DFT results

## ordered Rb2Te0.5Se0.5 (P4/mmm)
HSE06 hybrid DFT results
unit-cell edge length a: 5.867 Å
length of lattice vector c: 8.341 Å
ρ: 3.171 g/cm^3
average nearest-neighbor distance ⟨d_NN⟩: 3.563 Å

## Mg3BN3 (P63/mmc)
r2SCAN meta-GGA results
unit-cell edge length a: 3.535 Å
length of lattice vector c: 16.00 Å
ρ: 2.411 g/cm^3
average nearest-neighbor distance ⟨d_NN⟩: 1.739 Å
minimum nearest-neighbour distance for Mg: 2.038 Å
measured: a = 3.545, c = 16.035 Å (diffraction), density 2.4 g/cm³ (hexagonal, Mg3BN3(I), low-pressure phase, calculated from lattice parameters)

## CdInPS (R3m)
HSE06 hybrid DFT results
unit-cell edge length a: 4.165 Å
length of lattice vector c: 20.47 Å
ρ: 4.702 g/cm^3
average nearest-neighbor distance ⟨d_NN⟩: 2.537 Å
mean nearest-neighbour (NN) distance of sulfur for a coordination number of 4: 2.571 Å

## InSiTe3 (P-31m), +1.6% biaxial strain in the (0001) plane
HSE06+D3 results
unit-cell edge length a: 7.162 Å
length of lattice vector c: 7.231 Å
ρ: 5.435 g/cm^3
average nearest-neighbor distance ⟨d_NN⟩: 2.573 Å
smallest first-neighbour distance of tellurium: 2.514 Å
distance from tellurium to the furthest atom in its first coordination sphere: 2.514 Å

## B2 CoFe (Pm-3m)
r2SCAN meta-GGA results
unit-cell edge length a: 2.838 Å
ρ: 8.339 g/cm^3
average nearest-neighbor distance ⟨d_NN⟩: 2.458 Å
mean nearest-neighbour (NN) distance of iron for a coordination number of 8: 2.458 Å
measured: a = 2.856 Å, density 8.2 g/cm³ (wairauite)

## Na3InI2Cl4 (P-1), +1% biaxial strain in the (001) plane
HSE06 hybrid DFT results
unit-cell edge length a: 7.319 Å
unit-cell edge length b: 7.375 Å
length of lattice vector c: 7.362 Å
ρ: 3.164 g/cm^3
average nearest-neighbor distance ⟨d_NN⟩: 2.707 Å
smallest first-neighbour distance of chlorine: 2.576 Å

## Cs4H3Br (Pmmm)
r2SCAN meta-GGA results
unit-cell edge length a: 4.677 Å
unit-cell edge length b: 6.867 Å
length of lattice vector c: 9.518 Å
ρ: 3.338 g/cm^3
average nearest-neighbor distance ⟨d_NN⟩: 3.251 Å
mean nearest-neighbour (NN) distance of cesium for a coordination number of 6: 3.372 Å

## Cs3RbAu2P2 (Pm), -1.5% biaxial strain in the (001) plane
r2SCAN meta-GGA results
unit-cell edge length a: 6.399 Å
unit-cell edge length b: 6.547 Å
length of lattice vector c: 6.872 Å
ρ: 5.744 g/cm^3
average nearest-neighbor distance ⟨d_NN⟩: 3.007 Å
smallest first-neighbour distance of phosphorus: 2.401 Å

## TaRuCo (P63/mmc), at 6 GPa
r2SCAN meta-GGA results
unit-cell edge length a: 4.195 Å
length of lattice vector c: 5.245 Å
ρ: 14.16 g/cm^3
average nearest-neighbor distance ⟨d_NN⟩: 2.489 Å
smallest first-neighbour distance of ruthenium: 2.622 Å
distance from ruthenium to the furthest atom in its first coordination sphere: 2.754 Å

## ordered TiSi0.5Ge0.5 (P2/m)
DFT (PBEsol) results
unit-cell edge length a: 2.827 Å
unit-cell edge length b: 3.763 Å
length of lattice vector c: 5.655 Å
ρ: 5.500 g/cm^3
average nearest-neighbor distance ⟨d_NN⟩: 2.601 Å
β (conventional cell): 99.65 deg

## Hf2NbSe2Te4 (P3m1)
r²SCAN+rVV10 results
unit-cell edge length a: 3.794 Å
length of lattice vector c: 19.90 Å
ρ: 7.485 g/cm^3
average nearest-neighbor distance ⟨d_NN⟩: 2.783 Å

## Y2ScInN4 (Cmmm), -2.4% biaxial strain in the (001) plane
r2SCAN meta-GGA results
unit-cell edge length a: 6.534 Å
unit-cell edge length b: 9.293 Å
length of lattice vector c: 3.415 Å
ρ: 6.305 g/cm^3
average nearest-neighbor distance ⟨d_NN⟩: 2.300 Å
smallest first-neighbour distance of nitrogen: 2.234 Å

## InFeB2O6 (R-3)
HSE06 hybrid DFT results
remark: not the ground state
unit-cell edge length a: 4.728 Å
length of lattice vector c: 15.05 Å
ρ: 4.931 g/cm^3
average nearest-neighbor distance ⟨d_NN⟩: 1.519 Å
smallest first-neighbour distance of boron: 1.373 Å
distance from boron to the furthest atom in its first coordination sphere: 1.373 Å

## Y2PS (C2/m)
r2SCAN meta-GGA results
unit-cell edge length a: 6.863 Å
unit-cell edge length b: 3.966 Å
length of lattice vector c: 6.883 Å
ρ: 4.528 g/cm^3
average nearest-neighbor distance ⟨d_NN⟩: 2.788 Å
mean nearest-neighbour (NN) distance of sulfur for a coordination number of 6: 2.841 Å

## Rb2MnI4 (I4/mmm), -2.25% biaxial strain in the (001) plane
HSE06 hybrid DFT results
unit-cell edge length a: 5.709 Å
length of lattice vector c: 18.48 Å
ρ: 4.044 g/cm^3
average nearest-neighbor distance ⟨d_NN⟩: 3.121 Å
smallest first-neighbour distance of rubidium: 3.705 Å
distance from rubidium to the furthest atom in its first coordination sphere: 4.051 Å

## GaAl3As2PSb (Cm)
r2SCAN meta-GGA results
unit-cell edge length a: 8.128 Å
unit-cell edge length b: 8.135 Å
length of lattice vector c: 5.744 Å
ρ: 3.963 g/cm^3
average nearest-neighbor distance ⟨d_NN⟩: 2.451 Å
β (conventional cell): 90.05 deg

## Na2LiRhCl6 (R3)
r2SCAN meta-GGA results
unit-cell edge length a: 6.438 Å
length of lattice vector c: 19.75 Å
ρ: 2.589 g/cm^3
average nearest-neighbor distance ⟨d_NN⟩: 2.458 Å
smallest first-neighbour distance of chlorine: 2.366 Å
distance from chlorine to the furthest atom in its first coordination sphere: 2.826 Å

## In2Ga3P2As3 (Imm2), -2% biaxial strain in the (001) plane
HSE06 hybrid DFT results
unit-cell edge length a: 3.977 Å
unit-cell edge length b: 3.996 Å
length of lattice vector c: 29.52 Å
ρ: 5.137 g/cm^3
average nearest-neighbor distance ⟨d_NN⟩: 2.441 Å
smallest first-neighbour distance of gallium: 2.389 Å

## Nb3Ru (Fm-3m)
r2SCAN meta-GGA results
unit-cell edge length a: 6.431 Å
ρ: 9.482 g/cm^3
average nearest-neighbor distance ⟨d_NN⟩: 2.785 Å
smallest first-neighbour distance of niobium: 2.785 Å
distance from niobium to the furthest atom in its first coordination sphere: 2.785 Å

## Mg5ZnO6 (Amm2)
r2SCAN meta-GGA results
unit-cell edge length a: 4.203 Å
unit-cell edge length b: 3.481 Å
length of lattice vector c: 18.06 Å
ρ: 3.555 g/cm^3
average nearest-neighbor distance ⟨d_NN⟩: 2.004 Å

## Sn3Si2 (R-3m)
r2SCAN meta-GGA results
unit-cell edge length a: 4.329 Å
length of lattice vector c: 53.12 Å
ρ: 4.766 g/cm^3
average nearest-neighbor distance ⟨d_NN⟩: 2.561 Å

## Y2PtN2 (I4/mmm)
DFT (PBEsol) results
unit-cell edge length a: 3.416 Å
length of lattice vector c: 12.56 Å
ρ: 9.086 g/cm^3
average nearest-neighbor distance ⟨d_NN⟩: 2.151 Å

## L12 Ni3Ge (Pm-3m), -1.5% biaxial strain in the (111) plane
r2SCAN meta-GGA results
unit-cell edge length a: 3.510 Å
ρ: 9.551 g/cm^3
average nearest-neighbor distance ⟨d_NN⟩: 2.460 Å
smallest first-neighbour distance of nickel: 2.460 Å
distance from nickel to the furthest atom in its first coordination sphere: 2.504 Å
out-of-plane strain normal to (111): 1.094 %
measured: unstrained Ni3Ge (ordered Cu3Au type, Pm-3m): a = 3.57 Å

## GaAl2As3 (I-4m2), at 2 GPa
r2SCAN meta-GGA results
unit-cell edge length a: 3.982 Å
length of lattice vector c: 16.85 Å
ρ: 4.330 g/cm^3
average nearest-neighbor distance ⟨d_NN⟩: 2.435 Å
smallest first-neighbour distance of gallium: 2.438 Å
distance from gallium to the furthest atom in its first coordination sphere: 2.438 Å